lanthanum iridium silicide LaIrSi in No. 198 by r2SCAN -> V/N 22.0 Å3/atom [experiment: volume 21.47 Å³/atom (diffraction)]
intermetallic Mg2Cu(011) surface in No. 70 by r2SCAN -> work function Φ 3.74 eV
thallium magnesium gallium sulfide TlMgGaS4 in No. 82 by r²SCAN+rVV10 -> D_calc 4.19 g/cm³, E_hull (compound itself excluded from the hull) 97 meV atom⁻¹, atomisation energy per atom 3.62 eV atom⁻¹
GaAs:Mg ([Mg] = 10^19.8 cm⁻³, growth temperature 1000 °C, anion share 0.72) by HSE (33% exact exchange) with charged-cell correction -> acceptor energy level 0.0209 eV
rock-salt YP in Fm-3m by r²SCAN+rVV10 -> net magnetic moment μ 0.00 Bohr magnetons per atom
LiLu2Os in Fm-3m by r2SCAN -> net magnetic moment μ 0.00 Bohr magnetons per atom
chalcopyrite NaPN2 in I-42d by r2SCAN -> modulus of elasticity in shear 93 GPa, Young's modulus 228 GPa
B1 N1 in No. 216 by HSE06+D3 -> formation enthalpy -1.38 eV atom⁻¹ [experiment: formation enthalpy -266.1 kJ/mol, or -1.379 eV/atom (cubic (c-B1 N1), 298 K)]
sodium cobalt iridium sulfide Na2CoIrS4 in No. 10 by r²SCAN+rVV10 -> V/N 16.8 Å3/atom
magnesium titanium iridium antimonide MgTiIr2Sb2 in No. 115 by r2SCAN -> D_calc 9.77 g/cm³, E_hull (compound itself excluded from the hull) 32 meV atom⁻¹, atomisation energy per atom 4.97 eV atom⁻¹, electronic density of states at the Fermi level N(EF) 0.45 per eV per atom
Bi1 Ge12 In11 O42 in No. 164 by r2SCAN -> net magnetic moment μ 0.00 Bohr magnetons per atom
calcium tin fluoride CaSn2F6 in No. 2 by r²SCAN+rVV10 -> calculated bandgap energy 3.66 eV
GaSb incorporating 40% AlSb and 10^19.1 germanium atoms per cm³, grown at 520 °C with anion share 0 under a hydrogen pressure of 10^−3 bar and subsequently heat-treated at 350 °C by VASP (PBEsol) (remark: in holes, at the solubility limit) -> log10 doping limit (cm⁻³) 20.38
LiGe2N3 in Cc by HSE06 -> calculated minimum direct band gap 3.62 eV [experiment: LiGe2N3 (Cmc21): optical gap 3.9 eV (at room temperature, by diffuse reflectance, on a powder)]
intermetallic NdPt in No. 63 by r2SCAN (remark: 4f moments left out) -> net magnetic moment μ 0.00 Bohr magnetons per atom
B2 Ge1 O6 Pb1 in No. 148 by r²SCAN, of the electrons alone, at long wavelengths -> index of refraction (n) 1.940, Δn 0.068